Simulation summary

hexagonal LaPdSb (P63/mmc, hexagonal) was studied in r²SCAN+rVV10, where its mean atomic volume equals 25.2 Å3/atom.

Within r²SCAN+rVV10, orthorhombic BaB2Se4 (Cccm, orthorhombic) is found to have a mean atomic volume of 24.3 Å3/atom.

triclinic Rb4ZnO3 (P-1, triclinic) was studied in GGA-PBE, where its mean atomic volume equals 24.3 Å3/atom.

Within GGA-PBE, tetragonal Zr3Nb6Ga (P4mm, tetragonal) is found to have a mean atomic volume of 19.3 Å3/atom.

rhombohedral KScS2 (R-3m, rhombohedral) was studied in r²SCAN+rVV10, where its mean atomic volume equals 22.7 Å3/atom. As measured, it has a volume of 22.76 Å³/atom (292 K, diffraction).

rhombohedral Li9Al (R-3m, rhombohedral) was studied in GGA-PBE, where its mean atomic volume equals 18.6 Å3/atom.

orthorhombic KCuSe (Cmcm, orthorhombic) was studied in r²SCAN+rVV10, where its mean atomic volume equals 26.7 Å3/atom. As measured, KCuSe (P63/mmc) has a volume of 24.06 Å³/atom (diffraction).

Within r²SCAN, TiFeH (Pmma) (no spin) is found to have a mean atomic volume of 9.2 Å3/atom.

Within r²SCAN+rVV10, CsRbO (Pnma) is found to have a mean atomic volume of 25.2 Å3/atom.

Na2FeO3 (P-1) was studied in r²SCAN, where its mean atomic volume equals 10.8 Å3/atom.

Within r²SCAN, hexagonal NaAgC2 (P-6m2, hexagonal) is found to have a mean atomic volume of 21.8 Å3/atom.

rhombohedral Ba2AuN (R-3m, rhombohedral) was studied in r²SCAN+rVV10, where its mean atomic volume equals 27.5 Å3/atom.

tetragonal BaMnSi (P4/nmm, tetragonal) was studied in r²SCAN, where its mean atomic volume equals 26.2 Å3/atom.

Within r²SCAN+U, rhombohedral Sr2Fe2W2O11 (R32, rhombohedral) is found to have a mean atomic volume of 17.6 Å3/atom.

Within GGA-PBE, hexagonal LiMn6Ge6 (P6/mmm, hexagonal) is found to have a mean atomic volume of 14.2 Å3/atom.

Within r²SCANh, trigonal Mg5CdS6 (P-3m1, trigonal) is found to have a mean atomic volume of 18.0 Å3/atom.

Within HSE06, spinel MnFe2O4 (Fd-3m, cubic) is found to have a mean atomic volume of 11.0 Å3/atom. Experiment gives it a volume of 10.96 Å³/atom (diffraction).

tetragonal LiNi4FeF12 (I41md, tetragonal) was studied in r²SCAN+U, where its mean atomic volume equals 11.0 Å3/atom.

monoclinic Zn7Mn2O9 (Cm, monoclinic) was studied in r²SCAN+U, where its mean atomic volume equals 12.2 Å3/atom.

Within HSE06, trigonal CsRbGeF6 (P312, trigonal) is found to have a mean atomic volume of 22.7 Å3/atom.

Li2NiCoO4 (P-1) was studied in r²SCAN+U, where its mean atomic volume equals 8.2 Å3/atom.

orthorhombic Al3PSe3 (C2221, orthorhombic) was studied in r²SCAN, where its mean atomic volume equals 23.6 Å3/atom.

Li7Mn2Fe7O16 (P1) was studied in r²SCAN, where its mean atomic volume equals 11.2 Å3/atom.

rhombohedral Ni3Fe3O8 (R-3m, rhombohedral) was studied in r²SCAN, where its mean atomic volume equals 10.0 Å3/atom.

cubic Na2Fe3SbO8 (P4332, cubic) was studied in r²SCAN+U, where its mean atomic volume equals 12.0 Å3/atom.

tetragonal ScMg2H7 (I4/mmm, tetragonal) was studied in r²SCAN, where its mean atomic volume equals 7.8 Å3/atom.

LiNdPb6 (Fm-3m) was studied in r²SCAN, where its mean atomic volume equals 28.9 Å3/atom.

monoclinic Co2VO5 (C2/c, monoclinic) was studied in r²SCAN+U, where its mean atomic volume equals 11.9 Å3/atom.

Rb2NaGaF6 (Fm-3m) was studied in r²SCAN, where its mean atomic volume equals 14.7 Å3/atom.

rhombohedral TlNiCl3 (R-3m, rhombohedral) was studied in r²SCAN+rVV10, where its mean atomic volume equals 22.7 Å3/atom.

Within r²SCAN, VCoSb (F-43m) is found to have a mean atomic volume of 16.4 Å3/atom.

Cs2HfW3O12 (R-3m) was studied in r²SCAN, where its mean atomic volume equals 15.7 Å3/atom.